First-principles data

| formula | space group | system | theory | remark | result | observed |
|---|---|---|---|---|---|---|
| SnO2 | C2 | under biaxial strain of +2% in the (001) plane | PBEsol | - | volume 27.4 Å³/atom | unstrained SnO2 (P42/mnm): volume 11.97 Å³/atom (diffraction) |
| Nb4TiN5 | I4/mmm | under biaxial strain of +1% in the (100) plane | r²SCAN | - | energy relative to the unstrained cell 3.409 meV/atom; mean in-plane stress, positive in tension 5.155 GPa | - |
| RuBiFe2O6 | R3 | at 3 GPa | PBEsol | - | net magnetic moment 0.10 μB/atom | - |
| ordered Hf0.5Zr0.5O2 | P21/m | under biaxial strain of +2.4% in the (010) plane | PET-OMat-S (machine-learned potential) | - | volume 11.7 Å³/atom | - |
| ordered Mg0.875Zn0.125O | Cmmm | uniaxial [100] strain of -0.75% | LDA | - | longest distance from O to its first shell of neighbours 2.106 Å; mean transverse strain 0.153 % | - |
| rock-salt NaH | - | under biaxial strain of -2.25% in the (001) plane | GLLB-SC | - | computed band gap 7.94 eV | - |
| ordered ZnSe0.5S0.5 | P63mc | - | PBEsol | - | static dielectric constant 9.6 | - |
| Ni2AgCuAl2 | Amm2 | under biaxial strain of +2.4% in the (001) plane | EAM (force field) | doubtful: it relaxed to a cell whose proportions differ from the given one's by over 8% | energy relative to the unstrained cell 7.310 meV/atom; mean in-plane stress, positive in tension 2.898 GPa | - |